DFT results

Within HSE, cubic perovskite F₃HgRb is found to have a calculated band gap of 2.33 eV. Li₂CaThSe₄ (lithium calcium thorium selenide) (space group Pm, monoclinic) was studied in r²SCAN, where its calculated band gap equals 2.69 eV. ORa₂Se (space group Pmmn, orthorhombic) was studied in HSE, where its calculated band gap equals 2.91 eV. Cs₂NaTlH₆ (cesium sodium thallium hydride) (space group Fm3̄m, cubic) was studied in r²SCAN, where its calculated band gap equals 0.62 eV. Within HSE, C₅O₁₀Rb₄ (space group P2/m, monoclinic) is found to have a calculated band gap of 4.66 eV. Within r²SCAN, CeCoGe₂ (cerium cobalt germanide) (space group Cmcm, orthorhombic) is found to have a calculated band gap of 0.00 eV. In the lab, it shows a band gap of 0 eV (a metal, no gap). PaRuSb (space group F-43m) was studied in HSE, where its calculated band gap equals 0.87 eV. Within HSE, K2NaInP2 (space group Ibam) is found to have a calculated band gap of 1.90 eV. Within HSE, Mn2Zn2As2Te (space group I-4m2) is found to have a calculated band gap of 1.22 eV. Pr₂SnS₅ (praseodymium tin sulfide) (space group Pbam, orthorhombic) was studied in GW (G₀W₀@r2SCAN) (remark: 4f levels left out), where its calculated band gap equals 0.69 eV. Within r2SCAN+rVV10, Cl₂O₆TcV₂ (space group P3̄m1, trigonal) is found to have a calculated band gap of 0.78 eV. Within HSE, SSeZn₂ (space group P4̄m2, tetragonal) is found to have a calculated band gap of 2.76 eV. GeK₂O₆Te (space group P3̄1c, trigonal) was studied in HSE, where its calculated band gap equals 4.86 eV. GdB₆ (gadolinium boride) (space group Pm3̄m, cubic) was studied in r²SCAN, where its calculated band gap equals 0.00 eV. Within r²SCAN, the Sc-Cr-Tc-Ru compound ScCrTcRu (space group F4̄3m, cubic) (non-spin-polarized) is found to have a calculated band gap of 0.00 eV. KCuTe (potassium copper telluride) (space group P6₃/mmc, hexagonal) was studied in DD-r2SCANH with spin-orbit coupling, where its calculated band gap equals 1.92 eV.